Ga4SnS7 (Pc) by r2SCAN+D3 => average volume per atom 22.9 Å³ per atom [observed: volume = 22.91 Å³/atom (293 K, diffraction)]
KInS2 (C2/c) by BEEF-vdW => average volume per atom 29.7 Å³ per atom [observed: volume = 27.91 Å³/atom (diffraction)]
perovskite KCuF3 (I4/mcm) by SCAN => average volume per atom 13.1 Å³ per atom [observed: volume = 13.48 Å³/atom (diffraction)]
Cr5B3 (I4/mcm) by SCAN => average volume per atom 9.0 Å³ per atom [observed: volume = 9.91 Å³/atom (diffraction)]
Ba3GeS5 (Pnma) by r2SCAN+D3 => average volume per atom 27.4 Å³ per atom [observed: volume = 27.49 Å³/atom (296 K, diffraction)]
SnP2S6 (R3) by BLYP (remark: it relaxed far from the starting structure) => average volume per atom 45.7 Å³ per atom
PrAlO3 (R-3c) by AM05 => average volume per atom 10.7 Å³ per atom [observed: volume = 10.78 Å³/atom (diffraction)]
spinel MnCr2S4 (Fd-3m) by optB86b-vdW => average volume per atom 17.7 Å³ per atom [observed: volume = 18.45 Å³/atom (diffraction)]
chalcopyrite CuGaS2 (I-42d) by PBEsol, at 300 K with vibrations, on the crystal relaxed again in that => average volume per atom 18.4 Å³ per atom [observed: volume = 18.75 Å³/atom (diffraction)]
SrHI3O9 (P21/c) by rev-vdW-DF2 => average volume per atom 14.7 Å³ per atom
AlSb by LAK => average volume per atom 30.8 Å³ per atom [observed: volume = 28.86 Å³/atom (diffraction)]
tetragonal CeVO4 (I41/amd) by DFT (PBE) => average volume per atom 14.7 Å³ per atom [observed: volume = 14.83 Å³/atom (diffraction)]
dolomite CaMg(CO3)2 by PET-OMATPES (a learned potential that was trained on r2SCAN), at its own relaxed structure and not DFT's => average volume per atom 10.7 Å³ per atom [observed: volume = 10.67 Å³/atom (297 K, diffraction)]
Fe2CoGa (F-43m) by vdW-DF2 => average volume per atom 12.6 Å³ per atom [observed: Fe2CoGa (Fm-3m): volume = 11.99 Å³/atom (diffraction)]
Co3Al2Si3O12 (Ia-3d) by r2SCAN+D4 => average volume per atom 9.3 Å³ per atom [observed: volume = 9.41 Å³/atom (diffraction)]
rock-salt TmAs (Fm-3m) by DFT (PBEsol) => average volume per atom 22.6 Å³ per atom [observed: volume = 23.28 Å³/atom (diffraction)]
YbCd6 (I23) by r2SCAN+D4 => average volume per atom 22.2 Å³ per atom [observed: volume = 22.76 Å³/atom (diffraction)]
calomel (HgCl) by r2SCAN meta-GGA => average volume per atom 28.2 Å³ per atom [observed: volume = 27.35 Å³/atom (diffraction)]
rock-salt CaSe (Fm-3m) by AM05 => average volume per atom 25.5 Å³ per atom
V2AlC MAX phase (P63/mmc) by OFR2 => average volume per atom 11.8 Å³ per atom
Pb3(B3O7)(NO3) (Pnma) by DFT (PBEsol) => average volume per atom 13.6 Å³ per atom [observed: volume = 13.46 Å³/atom (293 K, diffraction)]
stannite Cu2CdSnSe4 by rev-vdW-DF2 => average volume per atom 24.9 Å³ per atom [observed: volume = 24.26 Å³/atom (diffraction)]
BaB6 (Pm-3m) by r2SCAN+D4 => average volume per atom 11.0 Å³ per atom [observed: volume = 11.11 Å³/atom (diffraction)]
Sr3Ga3TaSi2O14 (P321) by r2SCAN+D3 => average volume per atom 13.1 Å³ per atom [observed: volume = 13.15 Å³/atom (diffraction)]